Calculated properties

1. ordered In₀.₇₅Al₀.₂₅N (space group P3m1, no. 156): PBE Debye characteristic temperature from elastic data 419.0 K
2. CdMnTe2 (space group R3m), at 1.5 GPa: PBEsol net magnetization 1.25 μ_B/atom
3. cubic LaAlO3 (space group Pm-3m), +2.25% shear strain between [110] and [001]: optB88-vdW E_strain 2.914 meV atom⁻¹, shear stress 3.751 GPa
4. platinum silicide (Pt₂Si) (space group P6₃/mmc, no. 194), pressurized to 16 GPa: PBEsol a-axis lattice constant 4.100 Å, unit cell dimension c 5.598 Å, D_calc 17.04 g/cc, mean distance to the closest neighbouring atom 2.495 Å, d_min(Pt–first shell) 2.367 Å, change in cell volume -6.984 %; vs measured: Pt2Si (I4/mmm) at ambient pressure: density = 16.268 g/cm³ (X-ray)
5. Ge₅Sn₇ (space group P3m1, no. 156): PBE volume 31.2 Å³ per atom
6. HSnPO₃, nanosheet: PBEsol (remark: doubtful) cell parameter along the b axis 6.139 Å
7. ordered Si₀.₅Ge₀.₂₅Sn₀.₂₅ (space group P3m1, no. 156), uniaxial [11̄00] strain of -1.5%: GFN1-xTB (tight binding) (remark: without LO-TO splitting) top zone-centre optical mode 445 cm⁻¹
8. tin cadmium selenide (SnCdSe₂) (space group P4/mmm, no. 123), uniaxial [001] strain of +2.4%: PBE (remark: doubtful: the differences between the cells may be largely numerical noise or rounding) electronic DOS in a window of about ±0.2 eV centered on the Fermi energy 0.207 states/eV per atom
9. In2BiSbTe4 (space group C2/m): PET-MAD-S 1.6 (machine-learned potential) compression modulus 31 GPa
10. PbO, sheet, +1.5% biaxial strain in its plane: PBE lowest optical-branch frequency at the BZ center (negative for an imaginary mode) 77.34 cm⁻¹
11. MoSeTe (space group R3m), -2.4% biaxial strain in the (0001) plane: optB86b-vdW E_strain 15.29 meV atom⁻¹, mean in-plane normal stress in the tension-positive convention -4.625 GPa
12. thallium vanadium selenide (Tl₃VSe₄) (space group I4̄3m, no. 217), -4.5% biaxial strain in (001), no Poisson relaxation: LDA theoretical lowest direct bandgap 1.151 eV
13. Ge₄NF₄Cl (space group Cm, no. 8): HSE06@PBE theoretical lowest direct bandgap 3.559 eV
14. TaNb₂MoCo₈ intermetallic (space group P4̄m2, no. 115): PBE electronic DOS in a window of about ±0.4 eV centered on the Fermi energy 1.547 states/eV per atom, spin polarization around the Fermi energy -13.46 %, largest atomic spin magnetic moment 0.585 μ_B
15. quartz (SiO₂) (space group P3₂21, no. 154), uniaxial [11̄00] strain of +2%: CHGNet 0.3.0+D3(BJ) (machine-learned potential) (remark: without LO-TO splitting) top zone-centre optical mode 1096 cm⁻¹; vs measured: unstrained SiO2 (P3221): highest zone-centre phonon = 1157 cm⁻¹ (1.5 K, infrared reflectivity fit)
16. SnMgO2 (space group P4mm), at 4 GPa: PBE+D3(BJ) volume 15.1 Å³ per atom